DFT results

crystal, space group, system, expt., functional, remark, result
CrCo4Al3, "P4/mmm, no. 123", -, -, DFT (r2SCAN), -, mean density of states in a window of roughly ±0.2 eV centred on E_F 0.413 states/eV per atom; spin polarization near the Fermi level 57.37 %; largest local magnetic moment (spin contribution) 1.642 Bohr magnetons
Nb2SeS, "Cm, no. 8", -, -, DFT (r2SCAN), -, unit-cell edge length a 6.726 Å; unit-cell parameter b 6.807 Å; unit-cell parameter c 12.20 Å; ρ_calc 7.346 g/cm3; avg. NN distance r_NN 2.544 Å; lattice angle β of the conventional cell 106.0 degrees
CoCu4Sn7, "Cmm2, no. 35", -, -, MACE-MPA-0 (machine-learned potential), without LO-TO splitting, highest phonon wavenumber at q = 0 (without LO–TO splitting) 183 1/cm
CrRh2Te4, "C2/m, no. 12", -, -, DFT (PBEsol), -, net spin moment 0.4 μB per atom
ScTi4Al5, "P4/mmm, no. 123", at the lattice parameters of ScTi4In5, -, DFT (PBEsol), -, avg. NN distance r_NN 2.955 Å; average of the 12 shortest interatomic distances from the Al site 2.994 Å
Rh4BiP3S4, "R3, no. 146", "P1 site ordering, fraction of unlike pairs = 50%", -, MS0, doubtful: it includes the strain energy of another functional's geometry, total-energy difference E − E(ordered R3) 0.046 meV/atom
ZrRuSi4C6, "Pmm2, no. 25", -, -, hybrid DFT (HSE06), -, theoretical bandgap 0.0 eV
Mo3WTe8, "Imm2, no. 44", -2.4% uniaxial deformation along [100], -, DFT (LDA), -, cell volume per atom 24 Å³/atom
LaY2Co2B2P3, I4/mmm, -, -, OFR2, -, theoretical bandgap 0.0 eV
TaRh3, "P63/mmc, no. 194", -, TaRh3 (Pm-3m): volume 14.38 Å³/atom (diffraction), hybrid DFT (HSE06), -, cell volume per atom 14 Å³/atom
PtSnMoS6, "P3m1, no. 156", -, -, SCAN, -, mean density of states in a window of roughly ±0.2 eV centred on E_F 0.170 states/eV per atom
CaYSe2, "R-3m, no. 166", -, -, DFT (LDA), -, mean density of states in a window of roughly ±0.2 eV centred on E_F 0.350 states/eV per atom; ⟨v_F⟩ 6.621 10⁵ m/s
YNi7Al4, "Pm, no. 6", -, -, rMS-RPBEl, doubtful: it includes the strain energy of another functional's geometry, formation enthalpy -0.5 eV/atom
AlB5N4P2, P-6m2, -, -, hybrid DFT (HSE06), doubtful: it includes the strain energy of another functional's geometry, formation enthalpy -0.1 eV/atom
TaNbAs2, "Imm2, no. 44", -, -, PET-OMat-S (machine-learned potential), -, lowest optical phonon frequency at Γ (imaginary shown as negative) 130.9 1/cm
VRuCoCd, "P4mm, no. 99", -, -, PET-OMat-S (machine-learned potential), -, lowest optical phonon frequency at Γ (imaginary shown as negative) 110.5 1/cm
VRe7, "P4/mmm, no. 123", at the lattice parameters of VW7, -, hybrid DFT (HSE06), -, mean density of states in a window of roughly ±0.2 eV centred on E_F 0.625 states/eV per atom; G_Hill 137.9 GPa; polycrystalline Young's modulus (Hill) 354.3 GPa; stiffness matrix element C11 462.8 GPa; stiffness matrix element C12 146.8 GPa; stiffness matrix element C13 210.4 GPa
C4H4Br2HgN2, "C2/c, no. 15", -, -, HSE06+D3(BJ), -, theoretical bandgap 3.1 eV
Zn3HgSe4, Pmm2, Pm order, -, DFT (PBEsol), -, total-energy difference E − E(ordered Pmm2) 0.000 meV/atom
TlSnSbBr6, "P312, no. 149", -2.4% (0001) biaxial strain, -, hybrid DFT (HSE06), -, theoretical E_g^dir 2.678 eV; E_strained − E_unstrained 3.315 meV/atom; avg. in-plane stress (+ = tension) -0.535 GPa
TaFeSb, "P63mc, no. 186", -, -, DFT (r2SCAN), -, formation enthalpy 0.1 eV/atom
Hg3GeO4, "P1, no. 1", +0.75% (100) biaxial strain, -, r²SCAN+D3(BJ), -, cell volume per atom 17 Å³/atom
VCrFe, "P4/nmm, no. 129", -, -, MACE-MPA-0 (machine-learned potential), -, formation enthalpy -0.1 eV/atom
KLuTe2, P63/mmc, -, -, BEEF-vdW, -, theoretical bandgap 1.6 eV